{"compound": "orthorhombic Ba5ZnCd5", "space_group": "Amm2, #38", "method": "MS-B86bl", "density of states within about 0.4 eV of the Fermi level [states/eV per atom]": 0.879}
{"compound": "trigonal TaPt2S2Se4", "space_group": "P3m1, #156", "system": "-1% uniaxial strain along [11-20]", "method": "HSE06+D3(BJ)", "theoretical band gap [eV]": 0.00}
{"compound": "rhombohedral ordered PbS0.2Te0.8", "space_group": "R-3m, #166", "method": "AK13", "remark": "doubtful", "electron effective mass [m_e]": 0.30}
{"compound": "Rb2K2MgP2", "space_group": "R-3m", "system": "on the lattice of Rb2K2CdP2", "method": "r²SCAN", "bulk modulus [GPa]": 17}
{"compound": "rhombohedral ordered BiSbS0.5Te2.5", "space_group": "R3m, #160", "system": "+2% uniaxial strain along [11-20], other dimensions held", "method": "rev-vdW-DF2", "theoretical band gap [eV]": 0.26}
{"compound": "InSeI", "space_group": "P3m1", "method": "LDA", "theoretical smallest direct gap [eV]": 1.243}
{"compound": "monoclinic MnBPb", "space_group": "P21/m, #11", "system": "spins up-down-up-down", "method": "LDA", "density of states within about 0.4 eV of the Fermi level [states/eV per atom]": 0.683, "largest spin moment on one atom [μB]": 2.210, "energy relative to the parallel start [meV per Mn atom]": -41.29}
{"compound": "TaNiGa", "space_group": "P-62m", "method": "vdW-DF3-opt1", "density of states within about 0.2 eV of the Fermi level [states/eV per atom]": 0.479, "energy relative to the F-43m structure [meV/atom]": 21.81}
{"compound": "orthorhombic HNiTe2", "space_group": "Pmn21, #31", "method": "HSE06", "density of states within about 0.2 eV of the Fermi level [states/eV per atom]": 0.143}
{"compound": "trigonal NbMn8Fe3", "space_group": "P3m1, #156", "method": "N12", "formation energy [eV/atom]": 0.01}
{"compound": "trigonal Sn5C3Ge2", "space_group": "P3m1, #156", "system": "+1.12% shear strain between [1-100] and [11-20]", "method": "WC", "remark": "doubtful", "density of states within about 0.2 eV of the Fermi level [states/eV per atom]": 0.172}
{"compound": "HgCdTeSe", "space_group": "P4/mmm", "method": "MS-B86bl", "density of states within about 0.2 eV of the Fermi level [states/eV per atom]": 0.366, "mean Fermi velocity [10⁵ m/s]": 6.798}
{"compound": "tetragonal KNaPo", "space_group": "P4/nmm, #129", "method": "PET-MAD-S 1.6 (machine-learned potential)", "shear modulus (Hill average) [GPa]": 9.06, "Young's modulus (Hill average) [GPa]": 22.83, "elastic constant C11 [GPa]": 31.53, "elastic constant C12 [GPa]": 4.65, "elastic constant C13 [GPa]": 11.33, "elastic constant C33 [GPa]": 24.42}
{"compound": "orthorhombic KAlSTe", "space_group": "I212121, #24", "system": "on the lattice of AgAlSTe", "method": "PBEsol", "theoretical band gap [eV]": 2.29}
{"compound": "tetragonal AgBGeSe4", "space_group": "I-4, #82", "method": "r²SCAN", "hole mass (harmonic mean over directions) [m_e]": 1.168, "median energy of the optical transitions [eV]": 4.660}
{"compound": "orthorhombic Co5CuIn6", "space_group": "Cmmm, #65", "method": "TM", "theoretical band gap [eV]": 0.00}
{"compound": "trigonal ordered RePtSe2.5Te1.5", "space_group": "P3m1, #156", "method": "r2SCAN+SOC", "density of states within about 0.4 eV of the Fermi level [states/eV per atom]": 0.412, "largest orbital moment on one atom, in size [μB]": 0.036}
{"compound": "MgZn3O4", "space_group": "Pm", "method": "PBEsol", "lowest optical phonon at the zone centre (negative if imaginary) [cm⁻¹]": 90.95}
{"compound": "tetragonal CoPt2Pd", "space_group": "P4/mmm, #123", "method": "TASK", "theoretical band gap [eV]": 0.00}
{"compound": "hexagonal PtCu15", "space_group": "P-6m2, #187", "method": "SevenNet-0 (machine-learned potential)", "shear modulus (Hill average) [GPa]": 42.95, "Young's modulus (Hill average) [GPa]": 117.4, "elastic constant C11 [GPa]": 204.4, "elastic constant C12 [GPa]": 121.8, "elastic constant C13 [GPa]": 109.4, "elastic constant C33 [GPa]": 231.1}
{"compound": "tetragonal barium metatitanate", "space_group": "I4/m, #87", "method": "r²SCAN", "volume [Å³/atom]": 15.3, "measured": "BaTiO3 (R3m): volume = 12.83 Å³/atom (diffraction)"}
{"compound": "orthorhombic Ag3NbSeTe3", "space_group": "Ima2, #46", "system": "Cm order with 42% unlike pairs", "method": "LDA", "remark": "doubtful", "electron effective mass [m_e]": 1.02}
{"compound": "trigonal HfCo2NiSi5", "space_group": "P3m1, #156", "system": "+0.8% uniaxial strain along [0001]", "method": "MACE-MPA-0 (machine-learned potential)", "energy relative to the unstrained cell [meV/atom]": 0.491, "uniaxial stress, positive in tension [GPa]": 1.383}
{"compound": "orthorhombic TiCrAs2", "space_group": "Pmc21, #26", "method": "PET-OMat-S (machine-learned potential)", "volume [Å³/atom]": 16.9}